Crystal; Symmetry; Case; observed; Method; Remark; Result
Cu4MnTe3Se; Cm; -; -; HSE06; -; highest spin magnetic moment among all atomic sites 4.149 μ_B
Mn5Co; Amm2; -; -; SevenNet-0 (machine-learned potential); without LO-TO splitting; maximum zone-center phonon frequency (no LO-TO splitting) 260 cm-1
HfSe3; P2_1/m; -0.75% uniaxial strain along [010]; -; HSE06+D3; -; atomic volume 23.6 Å³ per atom
SrPdTl; P-62m; -; -; PET-OMat-S (machine-learned potential); -; frequency of the lowest Γ-point optical mode (negative values denote imaginary frequencies) 53.35 cm-1
CuHg2GaTe4; I-4; -; -; MACE-MPA-0 (machine-learned potential); -; ΔHf -0.25 eV atom⁻¹
Cu3Au-type Ni3Sn; -; -; Ni3Sn (P63/mmc): band gap 0 eV (metallic, no gap); HSE06; -; computed band gap Eg 0.00 eV
Ge2H12B2N2; P2_1/c; -; -; HISS; -; computed minimum vertical band gap 5.597 eV
PdCo2Pt5Ni2; P2/m; -2% uniaxial strain along [100]; -; LDA+SOC; -; "mean density of states in a window of roughly ±0.2 eV centred on EF 1.363 states/eV per atom; highest spin magnetic moment among all atomic sites 1.769 μ_B; largest magnitude of the atomic orbital moment μL 0.079 μ_B"